Simulation summary

Within r²SCAN, TiVSi4 (F222, orthorhombic) is found to have a longitudinal speed of sound in a polycrystal of 8.853 km/s, a transverse speed of sound in a polycrystal of 5.535 km/s and an elastic Debye temperature of 768.2 K. Within PBEsol, ordered Mg0.25Zn0.75Se (P-43m, cubic) is found to have a longitudinal speed of sound in a polycrystal of 4.401 km/s, a transverse speed of sound in a polycrystal of 2.237 km/s and an elastic Debye temperature of 261.3 K. Within PET-OMAD-S (machine-learned potential), L21 AlRu2Ti is found to have a longitudinal speed of sound in a polycrystal of 6.267 km/s, a transverse speed of sound in a polycrystal of 3.380 km/s and an elastic Debye temperature of 470.3 K. RuZrSb (F-43m, cubic) was studied in PET-OMAD-S (machine-learned potential), where its longitudinal speed of sound in a polycrystal equals 4.396 km/s, its transverse speed of sound in a polycrystal equals 1.707 km/s and its elastic Debye temperature equals 210.6 K. ZnTe (F-43m) (-0.5% biaxial strain in the (001) plane) was studied in PBEsol, where its longitudinal speed of sound in a polycrystal equals 3.844 km/s, its transverse speed of sound in a polycrystal equals 2.047 km/s and its elastic Debye temperature equals 224.8 K. Experimentally, unstrained ZnTe (F-43m) has a longitudinal speed of sound of 3.8 km/s (298 K). Experimentally, unstrained ZnTe (sphalerite, F-43m) has a Debye temperature of 226 K (0 K). AlN (+1.2% [1-100] uniaxial strain) was studied in PBEsol, where its longitudinal speed of sound in a polycrystal equals 10.48 km/s, its transverse speed of sound in a polycrystal equals 6.061 km/s and its elastic Debye temperature equals 913.6 K. In experiments on unstrained AlN (P63mc), the longitudinal speed of sound is 11.27 km/s. In experiments on unstrained AlN (wurtzite, P63mc), the transverse speed of sound is 6333 m/s and the Debye temperature is 1150 K. cubic diamond (C) was studied in rev-vdW-DF2, where its longitudinal speed of sound in a polycrystal equals 17.91 km/s, its transverse speed of sound in a polycrystal equals 12.15 km/s and its elastic Debye temperature equals 2209 K. When it is measured, the longitudinal speed of sound is 18000 m/s (diamond, average value), the transverse speed of sound is 12.8 km/s (diamond) and the Debye temperature is 2230 K (diamond). C15 Ir2Sr was studied in PET-OMAD-S (machine-learned potential), where its longitudinal speed of sound in a polycrystal equals 4.035 km/s, its transverse speed of sound in a polycrystal equals 1.966 km/s and its elastic Debye temperature equals 248.4 K. Experimentally, Ir2Sr (Fd-3m) has a Debye temperature of 180 K (calorimetric, T³ term of the low-temperature heat capacity).